First-principles data

## Rb2HCl in R-3m
r2SCAN+rVV10 shifted to the HSE06 gap results
static refractive index n(0): 1.57
ε_inf: 2.47
refractive index n (λ = 589 nm): 1.60
Δn (long-wavelength limit): 0.003
optical anisotropy Δn (589 nm): 0.002
V-number: 29

## NaAgInF6 in P4_2nm
r2SCAN shifted to the HSE06 gap results
static refractive index n(0): 1.57
ε_inf: 2.47
refractive index n (λ = 589 nm): 1.63
Δn (long-wavelength limit): 0.049
optical anisotropy Δn (589 nm): 0.085
absorption threshold for vertical transitions at α = 1 μm⁻¹: 2.50 eV

## CsAgPdBr6 in P312
r2SCAN+rVV10 shifted to the HSE06 gap results
static refractive index n(0): 2.25
ε_inf: 5.06
refractive index n (λ = 589 nm): 2.26
Δn (long-wavelength limit): 0.215
optical anisotropy Δn (589 nm): 0.060
absorption threshold for vertical transitions at α = 1 μm⁻¹: 1.40 eV

## CsNi(SeO4)2 in R-3
r2SCAN+U shifted to the HSE06 gap results
static refractive index n(0): 1.91
ε_inf: 3.64
refractive index n (λ = 589 nm): 2.09
Δn (long-wavelength limit): 0.233
optical anisotropy Δn (589 nm): 0.421
absorption threshold for vertical transitions at α = 1 μm⁻¹: 2.33 eV

## CsNdS4 in P4/nbm
r2SCAN+rVV10 shifted to the HSE06 gap results
static refractive index n(0): 2.31
ε_inf: 5.32
refractive index n (λ = 589 nm): 2.43
Δn (long-wavelength limit): 0.261
optical anisotropy Δn (589 nm): 0.307
absorption threshold for vertical transitions at α = 1 μm⁻¹: 3.11 eV

## Cs7Cu6F19 in P21/c
r2SCAN shifted to the HSE06 gap results
static refractive index n(0): 1.53
ε_inf: 2.34
refractive index n (λ = 589 nm): 1.54
Δn (long-wavelength limit): 0.012
optical anisotropy Δn (589 nm): 0.015
V-number: 50

## La3CrTi3O12 in P1
r2SCAN+U shifted to the HSE06 gap results
static refractive index n(0): 2.24
ε_inf: 5.04
refractive index n (λ = 589 nm): 2.32
Δn (long-wavelength limit): 0.026
optical anisotropy Δn (589 nm): 0.027
V-number: 21

## RuGa3 in P4_2/mnm
r2SCAN shifted to the HSE06 gap results
static refractive index n(0): 4.03
ε_inf: 16.2
refractive index n (λ = 589 nm): 4.67
Δn (long-wavelength limit): 0.119
optical anisotropy Δn (589 nm): 0.528
absorption threshold for vertical transitions at α = 1 μm⁻¹: 1.29 eV

## YNb2O5N in P1
r2SCAN shifted to the HSE06 gap results
static refractive index n(0): 2.30
ε_inf: 5.31
refractive index n (λ = 589 nm): 2.39
Δn (long-wavelength limit): 0.155
optical anisotropy Δn (589 nm): 0.176
V-number: 22

## C5H5NICl in P-1
r2SCAN+rVV10 shifted to the HSE06 gap results
static refractive index n(0): 1.86
ε_inf: 3.47
refractive index n (λ = 589 nm): 1.94
Δn (long-wavelength limit): 0.389
optical anisotropy Δn (589 nm): 0.439
V-number: 13

## YF3 in P6_3/m
r2SCAN shifted to the HSE06 gap results
static refractive index n(0): 1.52
ε_inf: 2.31
refractive index n (λ = 589 nm): 1.53
Δn (long-wavelength limit): 0.025
optical anisotropy Δn (589 nm): 0.026
V-number: 100
experiment: YF3 (Pnma): refractive index 1.46 (at 2500 nm), electronic permittivity 2.397 (along b, 295 K, polarized infrared reflectance)

## Ba4TeS3 in Cmmm
r2SCAN+rVV10 shifted to the HSE06 gap results
static refractive index n(0): 2.18
ε_inf: 4.76
refractive index n (λ = 589 nm): 2.32
Δn (long-wavelength limit): 0.005
optical anisotropy Δn (589 nm): 0.014
absorption threshold for vertical transitions at α = 1 μm⁻¹: 2.85 eV